DFT results

compound & space group & system & lab value & method & bulk modulus B$_{0}$ [GPa] \\
\hline
HfWVC$_{2}$ & #160 & - & - & PBEsol & 254 \\
CsI & Fm-3m & - & CsI (CsCl type, Pm-3m): bulk modulus = 12.5 GPa (300 K, adiabatic, from measured single-crystal constants, ultrasonic pulse) & PBE & 8 \\
CsCl-type IrAl & - & - & - & PET-OMAD-S (machine-learned potential) & 227 \\
zinc-blende CdSe & - & (001)-plane biaxial strain: -0.8% & unstrained CdSe (P63mc): bulk modulus = 55 GPa & PBEsol & 53 \\
HfZrNb2N4 & Cmmm & - & - & PET-OMat-S (machine-learned potential) & 264 \\
Na2HgO2 & I4/mmm & -4.5% biaxial strain in the (001) plane & - & PBEsol & 66 \\
diamond (C) & - & P = 9 GPa & C (diamond, Fd-3m) at ambient pressure: bulk modulus = 443 GPa & PET-OMAD-S (machine-learned potential) & 460 \\
cubic BP & - & - & bulk modulus = 169 GPa & PBEsol & 169 \\
Pt & - & - & bulk modulus = 277 GPa (equation of state from compression to 100 GPa) & PBE & 251 \\
ordered Zn$_{0.25}$Hg$_{0.75}$S & #215 & - & - & PBEsol & 64 \\
InBP$_{2}$ & #160 & - & - & PBE & 79 \\
ordered Ga$_{0.5}$In$_{0.5}$N & #122 & - & - & PBEsol & 159 \\
TaO & Pm-3m & - & - & PBEsol & 286 \\
HfTaNb$_{2}$C$_{4}$ & #123 & - & - & r²SCAN & 303 \\
Sc$_{4}$C$_{3}$ & #166 & - & Sc4C3 (I-43d): bulk modulus = 157 GPa & PET-OMat-S+D3(BJ) (machine-learned potential) & 121 \\
Li7Mg & P-6m2 & - & - & PBE & 17 \\